With r2SCAN, we obtain for U2Si (No. 191) a volume of 17.8 A^3/atom.

Calculations on Ca3P2 (No. 122) (spin polarization neglected) with r2SCAN yield a volume of 27.1 A^3/atom.

With PBE, we obtain for Ag2Se (No. 221) a volume of 80.7 A^3/atom. In the lab, Ag2Se (P212121) shows a volume of 19.80 Å³/atom (diffraction).

Calculations on SnTe2S6 (P-3) with r2SCAN+rVV10 yield a volume of 25.3 A^3/atom.

Calculations on Ta3Fe3B2C (No. 189) with PBE yield a volume of 10.8 A^3/atom.

Calculations on CsN5 (Imm2) (no spin) with r2SCAN+rVV10 yield a volume of 19.4 A^3/atom.

Calculations on Ruddlesden-Popper Sr2SnO4 (I4/mmm) with r2SCANh yield a volume of 14.7 A^3/atom.

Calculations on TlFeCl4 (No. 88) with PBE yield a volume of 31.7 A^3/atom.

Calculations on Cs2AgGaF6 (R-3m) with r2SCAN+rVV10 yield a volume of 17.5 A^3/atom.

Calculations on Ra2SiS4 (No. 11) with r2SCANh yield a volume of 29.1 A^3/atom.

Calculations on Cs3CuCoO5 (No. 12) with PBEsol yield a volume of 22.9 A^3/atom.

With r2SCAN, we obtain for GdYCu2Te4 (Cccm) a volume of 29.4 A^3/atom.

With r2SCAN+rVV10, we obtain for NaZnSb (No. 129) a volume of 23.8 A^3/atom. Experiment gives it a volume of 24.61 Å³/atom (diffraction).

Calculations on SrNiAl4Si2 (No. 123) with r2SCAN yield a volume of 17.6 A^3/atom.

With r2SCAN+rVV10, we obtain for Rb3AgO2 (No. 72) a volume of 23.2 A^3/atom. In the lab, Rb3AgO2 (P212121) shows a volume of 24.55 Å³/atom (diffraction).

Calculations on KCrS2 (R-3m) with r2SCAN+rVV10 yield a volume of 20.1 A^3/atom. In the lab, it shows a volume of 19.99 Å³/atom (diffraction).

Calculations on K3Ag2O4 (No. 63) with r2SCAN yield a volume of 18.7 A^3/atom.

Calculations on CaGd2TlN (No. 74) with r2SCAN yield a volume of 23.2 A^3/atom.

With r2SCAN, we obtain for LiCoSn4 (No. 140) a volume of 20.1 A^3/atom.

With r2SCAN+D3, we obtain for MgV3O6 (No. 2) a volume of 9.8 A^3/atom.

With r2SCAN, we obtain for ZrVAs (No. 139) a volume of 16.6 A^3/atom.

With r2SCAN+rVV10, we obtain for Fe2(OH)3Cl (No. 6) a volume of 10.8 A^3/atom. Experiment gives Fe2(OH)3Cl (Pnma) a volume of 11.50 Å³/atom (293 K, diffraction).

Calculations on Nd3Tm3AuBi2 (P-62m) with r2SCAN yield a volume of 29.5 A^3/atom.

Calculations on NaCrGe2O6 (No. 15) with r2SCAN+rVV10 yield a volume of 11.2 A^3/atom. As measured, it has a volume of 11.41 Å³/atom (295 K, diffraction).

Calculations on YFe2Be2 (I4/mmm) with r2SCAN yield a volume of 13.8 A^3/atom.

With r2SCAN+rVV10, we obtain for NaIr2As2 (No. 139) a volume of 19.4 A^3/atom.

With rev-vdW-DF2, we obtain for Ba2Cu3O4Br2 (No. 139) a volume of 20.6 A^3/atom. Measurements on it find a volume of 20.31 Å³/atom (diffraction).

Calculations on CsPaSe3 (No. 194) with r2SCAN+rVV10 yield a volume of 35.4 A^3/atom.

With r2SCAN+rVV10, we obtain for CsCu2Br3 (No. 63) a volume of 29.0 A^3/atom. Experimentally, it has a volume of 29.52 Å³/atom (diffraction).

With r2SCAN+U, we obtain for manganite (MnO(OH)) a volume of 8.5 A^3/atom. Experimentally, it has a volume of 8.45 Å³/atom (diffraction).

Calculations on EuB2O3F2 (Pnc2) with r2SCAN yield a volume of 9.7 A^3/atom.

Calculations on UPdAs (C2/m) with r2SCAN yield a volume of 20.9 A^3/atom.